Simulation summary

r2SCAN0 gives a 2D form of ordered W<sub>0.5</sub>Mo<sub>0.5</sub>O<sub>3</sub> in No. 31 (3L) a theoretical bandgap energy of 3.4 eV.
MACE-MPA-0 (machine-learned potential) gives the brookite titanium dioxide (010) surface (13.9 Å thick film) an E<sub>surf</sub> of 0.8 J m-2. Experimentally, TiO2 (brookite, Pbca) has a mean surface energy of 1 J/m² (calorimetry).
DFT (PBEsol) gives the CrWSi<sub>4</sub> (100) surface in No. 12 (15.3 Å thick film) (remark: doubtful) a N(E) within ~0.2 eV of E<sub>F</sub> of 0.430 states/eV per atom.
r2SCAN meta-GGA predicts that the pyrite palladium diselenide (010) surface (12.7 Å thick film) has a theoretical bandgap energy of 0.0 eV. Measurements on bulk PdSe2 (Pbca) find a band gap of 0.4 eV (thermal gap).
DFT (PBEsol) predicts that tetragonal AlPt<sub>3</sub> in No. 127 has a unit cell dimension a of 5.445 angstrom and a unit-cell edge length c of 7.853 angstrom. When it is measured, a = 5.465, c = 7.804 Å (GaPt3 type, powder XRD with LaB6 standard).
DFT-LDA predicts that a 2D form of MoSSe in No. 8 (2L) has a theoretical bandgap energy of 1.0 eV. Experiment gives MoSSe (P3m1) a band gap of 1.96 eV (film, 1 layer, 13 K, scanning tunnelling spectroscopy).
DFT-LDA gives ordered GaTe<sub>0.5</sub>Se<sub>0.5</sub> in No. 156 a mean atomic volume of 26 Å³ per atom.
DFT (PBEsol) predicts that a neutral vacancy on the Ta sublattice (v<sub>Ta</sub>) in VTa<sub>2</sub>C<sub>3</sub> in No. 139 (vs. pure elements, 30 atoms/cell) has an E<sub>form</sub> of 5.0 eV.
RPBE gives the (001) surface of Ni3Al4 in C2/m (12.4 Å film) a work function Φ of 4.2 eV.
r2SCAN meta-GGA predicts that the (110) surface of AlSb in F-43m (13.1 Å film) has a CBM depth below vacuum of 4.1 eV. In experiments on it, the electron affinity is 3.65 eV (single crystal, (110) face, photoelectric threshold minus gap).
DFT (PBE) predicts that ordered Sc<sub>0.25</sub>Al<sub>0.75</sub>N in No. 6 has a theoretical largest eigenvalue gap in the neighborhood of the Fermi level of 3.604 eV and a theoretical energy gap between occupied and unoccupied states of 3.604 eV.
DFT (PBE) predicts that SnTaSi<sub>8</sub>C<sub>10</sub> in No. 6 has a N(E) within ~0.4 eV of E<sub>F</sub> of 0.149 states/eV per atom and an enthalpy of mixing ΔH<sub>mix</sub> from the R3m end members SnSi<sub>4</sub>C<sub>5</sub> and TaSi<sub>4</sub>C<sub>5</sub> of 8.069 meV atom⁻¹.